Computed values

At the PET-OMat-S (machine-learned potential) level, In4GaP3Sb2 (Imm2) shows a lowest optical phonon at the zone centre (negative if imaginary) of 34.24 cm⁻¹, a mean lattice thermal conductivity at 300 K of 7.905 W/(m K) and a mean lattice thermal conductivity at 300 K with a single isotope of each element of 7.946 W/(m K).
At the PET-OMat-S+D3(BJ) (machine-learned potential) level, Al6AsN5 (P31m) shows a volume of 12 Å³ per atom.
According to LDA, Ca5Cu (P4/mmm) has a volume of 33 Å³ per atom.
According to TASK, AlHf2Ti (P4/mmm) has a density of states within about 0.2 eV of the Fermi level of 0.964 states/eV per atom and a mean Fermi velocity of 3.447 10⁵ m/s.
At the HSE level, B8 aluminum arsenide (+1% axial strain in the [0001] direction) shows a lowest optical phonon at the zone centre (negative if imaginary) of 160.1 cm⁻¹.
According to HSE, InAlSe2 (P-1) has a volume of 29 Å³ per atom.
When Mn3ZnN (Pm-3m) is measured, the volume is 11.88 Å³/atom (diffraction). According to MACE-MPA-0 (machine-learned potential), antiperovskite Mn3ZnN (Pm-3m) has a volume of 11 Å³ per atom.
At the HSE level, InMnP (P4/nmm) (with the lattice vectors of MgMnP) shows a magnetic moment of 1.2 μB per atom.
At the optB88-vdW level, Cd2Si2BiAs3 (C2) (remark: doubtful: it includes the strain energy of another functional's geometry) shows a formation energy of 0.0 eV per atom.
According to GGA-PBEsol, LuAs2O4Cl (P4/mmm) has a formation energy of -1.8 eV per atom.
At the GGA-PBEsol level, LiLa2AuO2Te2 (P-4m2) ((001) in-plane biaxial strain of +0.75%) (remark: without LO-TO splitting) shows a highest zone-center phonon of 397 cm⁻¹.
At the r²SCAN level, Pb2BiInS5 (Cmc2_1) (with the lattice vectors of Ba2BiInS5) (remark: without LO-TO splitting) shows a highest zone-center phonon of 333 cm⁻¹.
At the HSE level, CsKSeF6 (P312) shows a calculated smallest direct gap of 5.870 eV.
At the GGA-PBEsol level, Heusler HfRu2Sn (Fm-3m) shows a density of states within about 0.2 eV of the Fermi level of 0.110 states/eV per atom, a shear modulus (Hill average) of 118.0 GPa, a Young's modulus (Hill average) of 300.8 GPa, an elastic constant C11 of 378.3 GPa, an elastic constant C12 of 144.3 GPa and an elastic constant C44 of 118.7 GPa.
According to LDA, MgScIrNi (F-43m) has a density of states within about 0.2 eV of the Fermi level of 0.341 states/eV per atom, a mean Fermi velocity of 4.167 10⁵ m/s, a Drude plasma energy (mean over directions) of 3.390 eV and a resistivity times mean free path, ρλ (mean over directions) of 22.83 10⁻¹⁶ Ω m².
At the SevenNet-0 (machine-learned potential) level, Ga7AlN5As3 (P3m1) shows a shear modulus (Hill average) of 21.83 GPa, a Young's modulus (Hill average) of 59.13 GPa, an elastic constant C11 of 86.73 GPa, an elastic constant C12 of 55.16 GPa, an elastic constant C13 of 51.53 GPa and an elastic constant C33 of 126.0 GPa.
At the GGA-PBEsol level, In3Ga2As2Bi3 (R3m) shows a bulk modulus of 44 GPa.
According to vdW-DF3-opt2, Pt2SSe2Te (P3m1) has a calculated band gap of 0.0 eV.
At the GGA-PBEsol level, SrAl2P2 (R-3m) shows a bulk modulus of 67 GPa.
At the BEEF-vdW level, InAl3As3Sb (P3m1) shows a formation energy of -0.3 eV per atom.
Experiment gives Co2MnGa (Fm-3m) a highest zone-centre phonon of 260 cm⁻¹ (film, room-temperature infrared reflectance and transmittance). According to r²SCAN, Heusler Co2MnGa (Fm-3m) (+1.6% axial strain along [110] at fixed cross-section) (remark: without LO-TO splitting) has a highest zone-center phonon of 277 cm⁻¹.
According to PET-OMat-S (machine-learned potential), TlCoCl3 (P63/mmc) (-2.4% biaxial strain in the (10-10) plane, other dimensions held) (remark: without LO-TO splitting) has a highest zone-center phonon of 263 cm⁻¹.
According to HSE, Y2InGaSe (Cm) has a density of states within about 0.4 eV of the Fermi level of 0.185 states/eV per atom and an energy of mixing from Y2Ga2Se and Y2In2Se in the R-3m structure of 12.42 meV/atom.
Experimentally, SrAg2Sn2 (I4/mmm) has a volume of 25.58 Å³/atom (diffraction). At the TM level, SrAg2Sn2 (I4/mmm) shows a volume of 25 Å³ per atom.